Volume: calculated and measured

C3H10ClNO3 (P212121). In the lab it is 10.04 Å³/atom (150 K, diffraction). Calculations give 9.68 Å³/atom with r2SCAN+rVV10.

hcp Y (P63/mmc). Experiment gives 33.18 Å³/atom (diffraction), 33.79 Å³/atom (diffraction) and 33.01 Å³/atom (diffraction). Calculations give 31.27 Å³/atom with PBEsol, 32.82 Å³/atom with PBE and 33.71 Å³/atom with HSE06.

BaCu9Si4 (I4/mcm). Measurements give 14.08 Å³/atom (diffraction). Calculations give 13.83 Å³/atom with r2SCAN.

C5H12ClNO2 (P21). In the lab it is 9.50 Å³/atom (diffraction). Calculations give 8.76 Å³/atom with r2SCAN+rVV10.

TbCd3 (Cmcm). Experiment gives 23.16 Å³/atom (diffraction). Calculations give 23.98 Å³/atom with PBE and 23.31 Å³/atom with r2SCAN.

half-Heusler MnPtSn (F-43m). Experiment gives 20.48 Å³/atom (diffraction) and 20.47 Å³/atom (diffraction). Calculations give 20.35 Å³/atom with HSE06, 20.39 Å³/atom with PBE0 and 19.09 Å³/atom with PBEsol.

c-Si. Experiment gives 20.02 Å³/atom (298 K, diffraction), 20.02 Å³/atom (diffraction), 20.02 Å³/atom (300 K, diffraction) and 20.02 Å³/atom (diffraction). Calculations give 20.08 Å³/atom with PBEsol, 20.13 Å³/atom with HSE06 and 20.44 Å³/atom with PBE.

CuC4N2H4Cl2 (C2/m). Experiment gives 11.75 Å³/atom (295 K, diffraction) and 11.66 Å³/atom (293 K, diffraction). Calculations give 11.29 Å³/atom with r2SCAN+D3(BJ), 11.35 Å³/atom with HSE06+D3(BJ) and 11.4 Å³/atom with r2SCAN+D3(BJ)-ATM.